Simulation summary

compound, symmetry, case, theory, result, experiment
orthorhombic copper germanium sulfide, #44, -, r²SCAN, magnetization M 0.0 Bohr magnetons per atom, -
trigonal discandium carbide, #164, non-spin-polarized, r²SCAN+rVV10, ΔH_f -0.5 eV atom⁻¹, -
SrYPd2, Amm2, -, r²SCAN, volume 25 Å³ per atom, -
perovskite GdO3Ti, -, -, r²SCAN+rVV10, site magnetic moment (max.) 6.80 μ_B; volume magnetization μ_0M 1.20 T; magnetic energy difference ΔE = E_other − E_FM (lowest-energy other order) -35 meV per magnetic atom, "saturation moment per atom 1.2 μB (single crystal, magnetometry)"
gamma-germanium telluride, #62, -, r²SCAN+rVV10, ΔH_f 0.0 eV atom⁻¹, GeTe (R3m): formation enthalpy -49.6 kJ/mol (at 298 K)
triclinic Ir2NbO24Sr7Ti6, #1, -, r²SCAN, volume 12 Å³ per atom, -
tetragonal AgCu2SbSe4, #121, interstitial H, "r²SCAN, against HSE06's band edges", "E_f(H_i⁺, E_F = E_VBM) 1.09 eV", -
monoclinic BiLa3O2, #12, -, r²SCAN+rVV10, calculated bandgap energy 0.0 eV, -